Computed values

| compound | symmetry | case | theory | remark | result | observed |
|---|---|---|---|---|---|---|
| WTiSeTe3 | P3m1 | - | rVV10 | - | ΔHf -0.32 eV atom⁻¹ | - |
| MoW2SiC4 | P3m1 | - | DFT (r2SCAN) | - | density of states N(E) averaged over approximately EF ± 0.2 eV 0.465 states/eV per atom | - |
| NaLiSnF6 | P312 | - | DFT (PBEsol) | - | bulk modulus K 49 GPa | - |
| Si3C | Imm2 | - | GFN1-xTB (tight binding) | without LO-TO splitting | highest phonon wavenumber at q = 0 (without LO–TO splitting) 557 1/cm | - |
| BN | Fmm2 | - | evGW0@r2SCAN | - | theoretical lowest direct bandgap 6.691 eV | BN (hexagonal (h-BN), P63/mmc): smallest direct gap 6.45 eV (film, doped, 300 K, photocurrent excitation spectroscopy) |
| AlB3N4 | P-4m2 | +3.6% biaxial strain in the (001) plane | B1WC | - | theoretical lowest direct bandgap 4.239 eV | - |
| TiMo2GaC2 | P63/mmc | - | r2SCAN+SOC | - | density of states N(E) averaged over approximately EF ± 0.4 eV 0.421 states/eV per atom | - |
| AcSr2NaTe3Se | Pm | - | hybrid DFT (HSE06) | - | theoretical energy band gap 2.01 eV | - |
| AlBiTe3 | P21/m | - | SCAN0 | - | theoretical lowest direct bandgap 1.201 eV | - |
| MoBaO4 | Cmcm | - | GW (G0W0@PBEsol) | - | theoretical energy band gap 6.51 eV | MoBaO4 (scheelite, I41/a): optical gap 4.5 eV (powder, ball-milled 5 h at 500 rpm, crystallite size 24 nm, UV-Vis absorption) |
| chalcopyrite GaAgTe2 | - | +1.5% biaxial strain in the (110) plane | PET-OMat-S (machine-learned potential) | - | softest optical mode frequency at q = 0 (negative if unstable) 30.35 1/cm | - |
| ScSnTe | P4/nmm | - | DFT-LDA | - | density of states N(E) averaged over approximately EF ± 0.2 eV 0.491 states/eV per atom | - |
| Ba4SbICl4 | Cm | +1.5% uniaxial strain along [010], other dimensions held | TPSSh | - | theoretical lowest direct bandgap 2.391 eV | - |
| ScKRbF5 | Pmmm | on the lattice of RbKAlF5 | hybrid DFT (HSE06) | - | theoretical lowest direct bandgap 9.152 eV | - |
| AlScYN3 | P3m1 | - | PET-OMAD-S (machine-learned potential) | - | bulk modulus K 196 GPa | - |
| Al3Ga5TeSe7 | P3m1 | - | HLE16 | - | theoretical lowest direct bandgap 1.100 eV | - |